{"formula": "CeSH", "sg": "P63/mmc", "xc": "MVS", "density of states within about 0.2 eV of the Fermi level [states/eV per atom]": 1.567, "spin polarisation near the Fermi level [%]": 97.86, "largest spin moment on one atom [μB]": 1.041}
{"formula": "B33 HfPt", "xc": "PBEsol", "volume [Å³ per atom]": 18.3, "experimental value": "HfPt (Pm-3m): volume 16.85 Å³/atom (diffraction)"}